DFT results

IrGa4Al [I4/mcm] | PBEsol | volume: 16.4 Å³/atom
Lu2Si2Se7 [C2/m] | r2SCAN | volume: 27.6 Å³/atom
Nb4Mo8IrRh3 [Cm], -1.5% biaxial strain in the (001) plane | r2SCAN | volume: 15.5 Å³/atom
Ba2FeH6 [Fm-3m] | PBEsol | volume: 12.9 Å³/atom
Ba3ScRu2O9 [P-3m1] | r2SCAN | volume: 13.3 Å³/atom
Y3Ni2Ag3 [P-62m], -1% biaxial strain in the (0001) plane | PBEsol | volume: 19.4 Å³/atom
MnB4 [Pnnm] | r2SCAN | volume: 7.2 Å³/atom; vs measured: MnB4 (C2/m): volume = 7.33 Å³/atom (diffraction)
Ir7In [Fm-3m] | MACE-MPA-0 (machine-learned potential) | volume: 14.9 Å³/atom
Ag12In3Sn [P4/mmm] | r2SCAN+rVV10 | volume: 18.1 Å³/atom
LaGa2 [P6/mmm] | HSE06 | volume: 24.0 Å³/atom; vs measured: volume = 23.72 Å³/atom (293 K, diffraction)
ordered CuS0.5Te0.5 [I-42d] | PBEsol | volume: 20.2 Å³/atom
Hf4Nb3C6 [R-3m] | PET-OMAD-S (machine-learned potential) | volume: 13.6 Å³/atom